r2SCAN meta-GGA predicts that GaAl3N4 (space group #215) (+0.75% (001) biaxial strain) has a V/N of 10.7 Å^3/atom. r2SCAN meta-GGA gives IrPt3Rh4 (space group #166) (under 4.5 GPa pressure) a wavenumber of the lowest-lying optical phonon at the Brillouin zone centre (negative if imaginary) of 105.5 1/cm. As measured, GaN (P63mc) has a formation enthalpy of -100 kJ/mol, or -0.54 eV/atom. PET-OMAD-S (machine-learned potential) predicts that gallium nitride (space group #194) has a ΔEf of -0.04 eV/atom. AM05 predicts that TaW3Mo4 (space group #47) (under biaxial strain of +1.5% in the (100) plane, other dimensions fixed) has a theoretical VBM–CBM gap of 0.00 eV. rev-vdW-DF2 predicts that Ge2Sb2Se5 (space group #160) (remark: without LO-TO splitting) has a highest-frequency Γ mode without LO–TO splitting of 210 1/cm. r2SCAN meta-GGA gives Cs2MoOBr5 (space group I4mm) an effective mass of electrons of 1.75 mₑ. r2SCAN meta-GGA gives Mo2RhAg (space group Pmmm) (on the lattice of Mo2RhNi) (remark: without LO-TO splitting) a highest-frequency Γ mode without LO–TO splitting of 276 1/cm. DFT (PBEsol) gives Mg4PtCu (space group #97) a V/N of 18.0 Å^3/atom. HSE06 hybrid DFT gives InGaPSb (space group #9) a theoretical VBM–CBM gap of 1.02 eV. SevenNet-0 (machine-learned potential) gives TaPO (space group P21/c) a V/N of 14.5 Å^3/atom. DFT (PBEsol) predicts that Mg4SSeTe2 (space group #160) has a V/N of 28.6 Å^3/atom. HSE06 hybrid DFT predicts that CaLiScIn (space group #216) (remark: without LO-TO splitting) has a highest-frequency Γ mode without LO–TO splitting of 278 1/cm. HISS predicts that HfCrN (space group #129) has a V/N of 11.7 Å^3/atom. PET-MAD-S 1.6 (machine-learned potential) gives Ge3Si7 (space group #44) a B0 of 82 GPa. r2SCAN meta-GGA gives BePb2S3 (space group Immm) a density of states within about 0.2 eV of the Fermi energy of 0.077 states/eV per atom. Experiment gives AlPO4 (P3221) a volume of 12.88 Å³/atom (298 K, diffraction). BLYP gives high-cristobalite aluminum phosphate a V/N of 18.1 Å^3/atom. r2SCAN meta-GGA predicts that Na2PdF3Br (space group #38) (remark: without LO-TO splitting) has a highest-frequency Γ mode without LO–TO splitting of 521 1/cm. HSE06 hybrid DFT gives Ag3Au2Sn (space group #5) a B0 of 99 GPa. r2SCAN meta-GGA predicts that AgGaSe2O8 (space group #12) has a theoretical min. direct gap of 1.978 eV. r2SCAN meta-GGA gives Mg9InAl2 (space group #123) a ΔEf of -0.02 eV/atom. r2SCAN meta-GGA gives V6GeSn5 (space group #156) (remark: doubtful) a V/N of 24.6 Å^3/atom. r2SCAN meta-GGA gives LaCoGa5 (space group #123) a wavenumber of the lowest-lying optical phonon at the Brillouin zone centre (negative if imaginary) of 43.31 1/cm. DFT (PBEsol) gives MnAlPb (space group #62) a ΔEf of 0.29 eV/atom. DFT (PBEsol) gives InGa3Sb4 (space group #156) a C44 of 21.16 GPa, a Poisson's ratio (Voigt–Reuss–Hill average) of 0.276, an empirical Vickers hardness estimate of 3.815 GPa, a longitudinal acoustic velocity (polycrystalline average) of 3.818 km s⁻¹, a transverse elastic wave velocity in the polycrystal of 2.124 km s⁻¹ and a Debye temperature derived from elastic moduli of 226.5 K. AM05 predicts that Ti8FeRuPd2 (space group #139) (remark: doubtful: it includes the strain energy of another functional's geometry) has a ΔEf of -0.42 eV/atom. vdW-DF-cx gives AlZn3 (space group R-3m) a V/N of 15.0 Å^3/atom. r2SCAN meta-GGA predicts that Cs2SbOF5 (space group I4mm) (remark: doubtful: two programs disagree under PBEsol) has a unit-cell edge length a of 6.330 Å, a lattice parameter c of 9.800 Å and a mean distance to the closest neighbouring atom of 2.205 Å. N12 gives V2TaWGe8 (space group #2) a V/N of 14.7 Å^3/atom. Stillinger-Weber (force field) predicts that Cd3ZnS4 (space group #215) (under 1.5 GPa pressure) has a V/N of 23.0 Å^3/atom. r2SCAN+rVV10 gives AcCuSO6 (space group #149) (remark: doubtful) a hole conductivity effective mass (directional harmonic mean) of 5.856 mₑ. r2SCAN meta-GGA predicts that Si2CSn (space group #42) (+1.5% (010) biaxial strain) has a V/N of 19.1 Å^3/atom. PET-OMat-S (machine-learned potential) predicts that Ca2ReNi2 (space group #12) has a V/N of 19.3 Å^3/atom.